First-principles data

Crystal  Symmetry  Case  lab value  Theory  Remark  Result
W7Ta  C2/m  ε = +1.6% along [100], all other strain components zero  -  r2SCAN meta-GGA  -  theoretical band gap 0.00 eV
Hg3Pb2Te5  I-4m2  -  -  DFT (PBEsol)  -  formation energy -0.09 eV/atom
B20 CrGe  P213  spins tetrahedral  -  HSE06 hybrid DFT  doubtful: it includes the strain energy of another functional's geometry  energy relative to the parallel start -32.96 meV per Cr atom
Ag2BaGeSe4  I-42m  -  Ag2BaGeSe4 (orthorhombic, I222): band gap = 1.57 eV  M06-SX  -  theoretical smallest direct gap 1.647 eV
CoMn  Pm-3m  uniaxial strain ∥ [001]: +3%  -  WC  -  net magnetic moment 1.99 μB/atom
SnPbLi2S2Se2  P2  biaxial ε∥ = +0.75%, (001) plane  -  HSE06 hybrid DFT  -  volume 24.2 Å³/atom
In2B2Al3As7  R3m  biaxial ε∥ = -1%, (0001) plane  -  DFT (PBEsol)  -  volume 21.4 Å³/atom
InGaAl3Sb5  Cm  -  -  GAM  -  formation energy 0.19 eV/atom
PdS  P63/mmc  -2% biaxial strain in the (0001) plane  -  DFT-LDA  doubtful  mean Fermi velocity 3.422 10⁵ m/s
TiPt  P213  -  TiPt (Pm-3m): volume = 16.26 Å³/atom (diffraction)  EAM (force field)  -  volume 16.6 Å³/atom
Al2Rh2Si  P-3m1  -  -  DFT (PBEsol)  -  formation energy -0.82 eV/atom
Ag5Cu  Cmmm  -  -  r2SCAN meta-GGA  -  volume 16.4 Å³/atom